Calculated properties

PET-OMat-S (machine-learned potential) predicts that WCu (space group P4/mmm) has a formation energy per atom of 0.37 eV per atom.
DFT-HSE06 gives hafnium oxide (space group C2/m) a computed smallest valence-to-conduction band gap at the same k-point of 6.519 eV. Experiment gives HfO2 (monoclinic, P21/c) a smallest direct gap of 5.61 eV (powder, 300 K, diffuse reflectance).
MACE-MPA-0 (machine-learned potential) predicts that ZrNi4In (space group F-43m) has a volume of 13.9 Å^3/atom.
r²SCAN-L gives V3NbC2N2 (space group Pmm2) a near-Fermi-level density of states (DOS, window half-width ≈ 0.2 eV) of 0.545 states/eV per atom, a spin polarization ratio near the Fermi energy of -3.31 % and a maximum local spin moment of 0.514 Bohr magnetons.
DFT (LDA) predicts that Cd2Mg2SSe3 (space group P3m1) has a directionally averaged hole effective mass (harmonic mean) of 0.354 m0.
DFT-HSE06 predicts that 9R-BaRuO3 (space group R-3m) (-2.4% uniaxial strain along [11-20]) has a strain-induced change in total energy of 3.661 meV/atom and a tension-positive uniaxial stress of -3.534 GPa.
DFT-r2SCAN predicts that KAlTe2 (space group C2/c) has a mean distance between the potassium site and the 8 closest atoms of 3.796 Å.
DFT-r2SCAN predicts that Mg2Cd4S5Se (space group Pmm2) has a directionally averaged hole effective mass (harmonic mean) of 0.500 m0.
DFT-r2SCAN predicts that Ta2MnVPt4 (space group Cmmm) (remark: without LO-TO splitting) has a highest optical phonon frequency at Γ of 260 1/cm.
SevenNet-0 (machine-learned potential) gives ScIn2N3 (space group P-3m1) a formation energy per atom of -0.47 eV per atom.
TASK predicts that Hg4Se3Te (space group Pmm2) has a computed electronic band gap of 0.00 eV.
MACE-MPA-0 (machine-learned potential) predicts that BaPdAgIn (space group R3m) has a bulk modulus K of 35 GPa.
DFT (LDA) gives MgGa2SnN4 (space group Pmm2) a ΘD (elastic) of 535.2 K.
LMBJ gives MgCdZn2S3Se (space group Cm) a directionally averaged hole effective mass (harmonic mean) of 0.645 m0.
DFT-HSE06 gives MgZr3 (space group I4/mmm) (+1.5% biaxial strain parallel to (001), zero out-of-plane strain) a strain-induced change in total energy of 6.072 meV/atom and an average in-plane stress (tensile positive) of 2.780 GPa.
DFT-r2SCAN predicts that CuInSb (space group P3m1) has a volume of 22.6 Å^3/atom.
DFT-HSE06 gives CsRbAuSb (space group P2_1/m) (keeping the CsRbAgSb lattice) a computed electronic band gap of 1.54 eV.
r²SCAN+SOC predicts that TiMoSi2C4 (space group P3m1) (under an applied pressure of 4 GPa) has a volume of 11.5 Å^3/atom.
MACE-MPA-0 (machine-learned potential) gives Ba2Se3S (space group P1) a volume of 33.4 Å^3/atom.
DFT (LDA) gives SrMg6Y (space group P4/mmm) a volume of 25.9 Å^3/atom.
vdW-DF-cx predicts that CaAg2InS4 (space group I-42m) has a volume of 21.6 Å^3/atom.
DFT-r2SCAN predicts that Co2HfSi2 (space group I4/mmm) (ε_biax = +1.5% in the (100) plane) has an electron-phonon mass enhancement parameter λ of 0.227 and a mean free path le of conduction electrons at 300 K of 10.59 nm.
DFT-HSE06 predicts that Sn3SeS (space group Cmcm) has a volume of 26.4 Å^3/atom.
DD-r²SCANH gives CClF3 (space group Cmc21) (at 6 GPa) a computed smallest valence-to-conduction band gap at the same k-point of 11.63 eV.